Calculated properties

We ran DFT-HSE06 on tetragonal RuAu (space group No. 129) and found that its frequency of the lowest Γ-point optical mode (negative values denote imaginary frequencies) is 61.54 cm-1.
When TiWV2Ge2 (space group P4mm) is calculated with DFT-r2SCAN, the density ρ is 9.074 g cm⁻³, the mean distance to the closest neighbouring atom is 2.552 Å, the a-axis length is 3.539 Å, the unit cell dimension c is 6.995 Å and the average Ti-site bond length (5 nearest neighbors) is 2.599 Å.
When monoclinic CaMgYWO$_6$ (space group No. 8) is calculated with DFT-HSE06, the formation energy per atom is -2.69 eV atom⁻¹.
We ran DFT-r2SCAN on tetragonal magnesium boronitride (Mg$_3$BN$_3$) (space group No. 123) and found that its volume per atom is 10.7 Å^3/atom. In the lab, Mg3BN3 (P63/mmc) shows a volume of 12.46 Å³/atom (diffraction).
When tetragonal CaCuBN (space group No. 129) is calculated with DFT-PBEsol, the calculated electronic band gap is 0.00 eV.
When hexagonal ZrSe (space group No. 187) (lattice parameters set to ZrTe values) is calculated with DFT-HSE06, the frequency of the lowest Γ-point optical mode (negative values denote imaginary frequencies) is 134.1 cm-1.
We ran DFT-HSE06 on TaNb2Ru2N5 (space group P3m1) (remark: doubtful: it includes the strain energy of another functional's geometry) and found that its formation energy per atom is -0.22 eV atom⁻¹.
When monoclinic K$_2$ScSbTeS$_3$ (space group No. 6) is calculated with DFT-PBEsol, the formation energy per atom is -1.14 eV atom⁻¹.
We ran DFT-r2SCAN on trigonal CaMn$_2$P$_2$ (space group No. 164) (remark: without LO-TO splitting) and found that its ω$_{max}$(Γ) is 357 cm-1.
We ran DFT-PBEsol on monoclinic Li$_3$Ag$_2$AuF$_6$ (space group No. 12) and found that its bulk modulus K is 65 GPa.
When tetragonal Au$_2$InGaTe$_4$ (space group No. 121) is calculated with DFT-r2SCAN, the density ρ is 7.125 g cm⁻³, the mean distance to the closest neighbouring atom is 2.707 Å, the a-axis length is 6.326 Å, the unit cell dimension c is 12.69 Å and the average Au-site bond length (4 nearest neighbors) is 2.726 Å.
When tetragonal RuCu$_3$Al$_4$ (space group No. 123) is calculated with DFT-HSE06, the DOS within ~0.2 eV of E$_F$ is 0.189 states/eV per atom.